DFT results

At the EDIP (force field) level, diamond cubic elemental silicon shows a volume of 20 Å³ per atom. Experimentally, it has a volume of 20.02 Å³/atom (298 K, diffraction). According to DFT (PBEsol), a 2D form of BN (boron nitride) has an electron affinity of 1.3 eV. At the GFN1-xTB (tight binding) level, PbSi3Ge4 in P3m1 shows a theoretical band gap of 0.0 eV. According to DFT (LDA), CrZrN2 in P4/mmm (+2.25% (001) biaxial strain, out-of-plane dimension fixed) has a density of states within about 0.2 eV of the Fermi level of 0.371 states/eV per atom, a mean Fermi velocity of 5.511 10⁵ m/s, a spin polarisation near the Fermi level of 30.01 %, a largest spin moment on one atom of 2.962 μB, an energy relative to the unstrained cell of 20.39 meV/atom and a mean in-plane stress, positive in tension of 13.03 GPa. At the DFT (PBEsol) level, TiPb2SiO6 in Fm-3m shows a static dielectric constant of 130. At the DFT (r2SCAN) level, VWO4 in P2/m shows a net magnetic moment of 0.0 μB per atom. At the HSEsol level, a sheet of CuI shows an electron affinity of 2.4 eV. According to PET-MAD-S 1.6 (machine-learned potential), AuPd2 in Immm has a volume of 16 Å³ per atom. According to DFT (r2SCAN), Ta2La3N3O4 in I-4m2 has a density of states within about 0.4 eV of the Fermi level of 0.256 states/eV per atom. According to SCAN, GaRhLi2O4 in P-3m1 has a formation energy of -1.7 eV per atom. At the TPSS level, Hg2AsCl in P3m1 shows a density of states within about 0.2 eV of the Fermi level of 0.267 states/eV per atom and a mean Fermi velocity of 6.889 10⁵ m/s. According to DFT (PBEsol), NbO2 in I41/amd has a volume of 12 Å³ per atom. Experiment gives NbO2 (I41/a) a volume of 11.72 Å³/atom (diffraction).